| Compound | Space group | System | experiment | Method | Remark | Result |
|---|---|---|---|---|---|---|
| Mo4GaTe4Se4 | F-43m | - | a = 10.62 Å (diffraction) | DFT-PBEsol | - | lattice constant a 10.59 Å; density 7.159 g/cm³; mean distance to the nearest neighbour 2.501 Å; shortest distance from Te to its first shell of neighbours 2.539 Å; longest distance from Te to its first shell of neighbours 2.539 Å |
| rhombohedral Cd$_{4}$MgTe$_{5}$ | R3m, No. 160 | - | - | DFT-r2SCAN | - | electron effective mass 0.11 m_e |
| monoclinic PtS$_{2}$Se$_{2}$Sn | Pm, No. 6 | - | - | HSE06+D3(BJ) | - | computed band gap 1.12 eV |
| orthorhombic Co$_{2}$GeSiTi$_{2}$ | Pmc2$_{1}$, No. 26 | Pmc21 order with 25% unlike pairs | - | PET-OMat-S (machine-learned potential) | - | volume 13.5 Å³/atom |
| triclinic C$_{11}$H$_{6}$ClO$_{3}$P | P$\bar{1}$, No. 2 | - | - | HSE06+D3(BJ) | - | computed smallest direct gap 3.410 eV |
| C5H10CdN4O4S2 | P212121 | - | - | r2SCAN+D3(BJ) | - | lowest optical phonon at the zone centre (negative if imaginary) 36.49 cm⁻¹ |
| tetragonal In$_{4}$IrPt$_{3}$Sr$_{2}$ | P$\bar{4}$m2, No. 115 | on the lattice of Sr2IrPt3Al4 | - | DFT-r2SCAN | - | elastic constant C44 26.89 GPa; Poisson's ratio (Hill average) 0.441; longitudinal speed of sound in a polycrystal 4.336 km/s; transverse speed of sound in a polycrystal 1.408 km/s; elastic Debye temperature 177.6 K |
| Mn3Pt2Fe3 | R-3m | at 1.5 GPa | - | HISS | not the ground state; doubtful: the run may have ended in a false, metastable or unconverged electronic or spin state | density of states within about 0.2 eV of the Fermi level 0.204 states/eV per atom; spin polarisation near the Fermi level 14.13 %; largest spin moment on one atom 4.025 μB |